{"compound": "Hf2Zn", "space_group": "I4/mmm, No. 139", "method": "GGA-PBEsol", "density [g/cm³]": 12.30, "mean distance to the nearest neighbour [Å]": 2.872, "lattice constant a [Å]": 3.191, "mean distance from the Zn site to its 12 nearest neighbours [Å]": 2.978, "experiment": "a = 3.25, c = 11.21 Å (MoSi2 type)"}
{"compound": "HgSnNAs", "space_group": "P3m1, No. 156", "method": "GGA-PBE", "density [g/cm³]": 7.239, "mean distance to the nearest neighbour [Å]": 2.295, "lattice constant a [Å]": 4.012, "lattice constant c [Å]": 6.716, "mean distance from the Sn site to its first shell of neighbours [Å]": 2.076}
{"compound": "PbSi3C3Sn", "space_group": "P3m1, No. 156", "method": "rev-vdW-DF2", "density [g/cm³]": 6.072, "mean distance to the nearest neighbour [Å]": 2.064, "lattice constant a [Å]": 3.137, "lattice constant c [Å]": 14.31, "mean distance from the Pb site to its first shell of neighbours [Å]": 2.811}
{"compound": "BaAl2ZrO6", "space_group": "P4/mmm, No. 123", "method": "GGA-PBEsol", "density [g/cm³]": 6.014, "mean distance to the nearest neighbour [Å]": 1.998, "lattice constant a [Å]": 3.742, "lattice constant c [Å]": 7.462, "mean distance from the Ba site to its 12 nearest neighbours [Å]": 2.782}
{"compound": "pyrite-type palladium disulfide", "method": "GGA-PBE", "density [g/cm³]": 5.359, "mean distance to the nearest neighbour [Å]": 2.213, "lattice constant a [Å]": 5.957, "mean distance from the S site to its 4 nearest neighbours [Å]": 2.410, "experiment": "PdS2 (orthorhombic, Pbca): density = 4.71 g/cm³"}
{"compound": "TaS2", "space_group": "Pnnm", "method": "GGA-PBEsol", "density [g/cm³]": 7.138, "mean distance to the nearest neighbour [Å]": 2.416, "lattice constant a [Å]": 5.589, "lattice constant b [Å]": 6.184, "lattice constant c [Å]": 3.299, "mean distance from the Ta site to its 6 nearest neighbours [Å]": 2.433, "experiment": "TaS2 (2s, P63/mmc): density = 6.93 g/cm³ (x-ray)"}
{"compound": "ScN (scandium nitride)", "space_group": "P-6m2, No. 187", "method": "GGA-PBE", "density [g/cm³]": 4.127, "mean distance to the nearest neighbour [Å]": 2.287, "lattice constant a [Å]": 3.110, "lattice constant c [Å]": 2.831, "shortest distance from Sc to another atom [Å]": 2.287, "experiment": "ScN (B1, Fm-3m): density = 4.21 g/cm³"}
{"compound": "Sr2SnTiO6", "space_group": "I4/m", "method": "r²SCAN", "density [g/cm³]": 5.750, "mean distance to the nearest neighbour [Å]": 2.103, "lattice constant a [Å]": 5.608, "lattice constant c [Å]": 8.040, "shortest distance from Sn to another atom [Å]": 2.051}
{"compound": "BiTe (bismuth monotelluride)", "space_group": "Fm-3m, No. 225", "method": "GGA-PBEsol", "density [g/cm³]": 8.552, "mean distance to the nearest neighbour [Å]": 3.197, "lattice constant a [Å]": 6.394, "mean distance from the Bi site to its 6 nearest neighbours [Å]": 3.197, "experiment": "a = 6.47 Å (halite, 298 K); BiTe (tsumoite, P-3m1): density = 8.16 g/cm³ (natural mineral, directly measured)"}
{"compound": "MgCdAl4O8", "space_group": "F-43m, No. 216", "method": "GGA-PBE", "density [g/cm³]": 4.277, "mean distance to the nearest neighbour [Å]": 1.960, "lattice constant a [Å]": 8.333, "mean distance from the Cd site to its 4 nearest neighbours [Å]": 2.095}
{"compound": "Mn2Ni3Zn", "space_group": "P4/mmm, No. 123", "method": "GGA-PBEsol", "density [g/cm³]": 8.324, "mean distance to the nearest neighbour [Å]": 2.470, "lattice constant a [Å]": 2.859, "lattice constant c [Å]": 17.15, "mean distance from the Mn site to its 12 nearest neighbours [Å]": 2.603}
{"compound": "Pb2Cd2SnS5", "space_group": "R3m, No. 160", "method": "r²SCAN", "density [g/cm³]": 6.469, "mean distance to the nearest neighbour [Å]": 2.848, "lattice constant a [Å]": 4.051, "lattice constant c [Å]": 49.74, "mean distance from the S site to its 6 nearest neighbours [Å]": 2.869}
{"compound": "SrCaSn2O6", "space_group": "P4/mmm, No. 123", "method": "GGA-PBEsol", "density [g/cm³]": 5.791, "mean distance to the nearest neighbour [Å]": 2.184, "lattice constant a [Å]": 4.044, "lattice constant c [Å]": 8.086, "mean distance from the Sn site to its 6 nearest neighbours [Å]": 2.022}
{"compound": "LaScAlN3", "space_group": "I4mm, No. 107", "method": "GGA-PBE", "density [g/cm³]": 5.195, "mean distance to the nearest neighbour [Å]": 2.034, "lattice constant a [Å]": 3.307, "lattice constant c [Å]": 14.78, "mean distance from the La site to its 6 nearest neighbours [Å]": 2.497}
{"compound": "Sr2TiHfO6", "space_group": "P4/mmm, No. 123", "method": "GGA-PBE", "density [g/cm³]": 6.209, "mean distance to the nearest neighbour [Å]": 2.164, "lattice constant a [Å]": 5.714, "lattice constant c [Å]": 4.076}
{"compound": "SrTi2SnO6", "space_group": "P4/mmm, No. 123", "method": "GGA-PBEsol", "density [g/cm³]": 5.589, "mean distance to the nearest neighbour [Å]": 2.107, "lattice constant a [Å]": 3.895, "lattice constant c [Å]": 7.797, "mean distance from the Sr site to its 12 nearest neighbours [Å]": 2.742}
{"compound": "BaMnPb2", "space_group": "I4/mmm, No. 139", "method": "GGA-PBE", "remark": "not the ground state", "density [g/cm³]": 7.543, "mean distance to the nearest neighbour [Å]": 3.141, "lattice constant a [Å]": 4.696, "lattice constant c [Å]": 24.22, "mean distance from the Ba site to its 12 nearest neighbours [Å]": 3.772}
{"compound": "FeCoB2", "space_group": "Cc, No. 9", "method": "GGA-PBE", "density [g/cm³]": 7.229, "mean distance to the nearest neighbour [Å]": 1.963, "lattice constant a [Å]": 6.111, "lattice constant b [Å]": 10.43, "lattice constant c [Å]": 4.980, "β of the conventional cell [°]": 127.8}
{"compound": "antifluorite magnesium plumbide", "system": "+1.5% biaxial strain in the (001) plane", "method": "GGA-PBE", "density [g/cm³]": 5.050, "mean distance to the nearest neighbour [Å]": 3.012, "shortest distance from Pb to its first shell of neighbours [Å]": 3.012, "longest distance from Pb to its first shell of neighbours [Å]": 3.012, "strain normal to the (001) plane [%]": -1.211, "experiment": "unstrained Mg2Pb (antifluorite, Fm-3m): density = 5.1 g/cm³"}
{"compound": "MgHgTe2", "space_group": "P4/mmm, No. 123", "method": "GGA-PBEsol", "density [g/cm³]": 7.476, "mean distance to the nearest neighbour [Å]": 2.982, "lattice constant a [Å]": 4.217, "lattice constant c [Å]": 5.997, "mean distance from the Mg site to its 6 nearest neighbours [Å]": 2.987}
{"compound": "In2AsAlN4", "space_group": "I-42m, No. 121", "method": "GGA-PBE", "density [g/cm³]": 5.568, "mean distance to the nearest neighbour [Å]": 2.017, "lattice constant a [Å]": 4.904, "lattice constant c [Å]": 9.610, "mean distance from the As site to its 4 nearest neighbours [Å]": 2.184}
{"compound": "CdHgZnSe3", "space_group": "P3m1, No. 156", "method": "GGA-PBE", "density [g/cm³]": 6.077, "mean distance to the nearest neighbour [Å]": 2.589, "lattice constant a [Å]": 4.288, "lattice constant c [Å]": 10.56, "mean distance from the Se site to its 4 nearest neighbours [Å]": 2.633}
{"compound": "PdNiSi", "space_group": "F-43m, No. 216", "method": "GGA-PBEsol", "density [g/cm³]": 7.569, "mean distance to the nearest neighbour [Å]": 2.397, "lattice constant a [Å]": 5.535, "mean distance from the Pd site to its 4 nearest neighbours [Å]": 2.397}
{"compound": "BaAl2", "space_group": "Fd-3m, No. 227", "method": "GGA-PBEsol", "density [g/cm³]": 4.300, "mean distance to the nearest neighbour [Å]": 3.138, "lattice constant a [Å]": 8.392, "mean distance from the Ba site to its 16 nearest neighbours [Å]": 3.518, "experiment": "a = 8.702 Å"}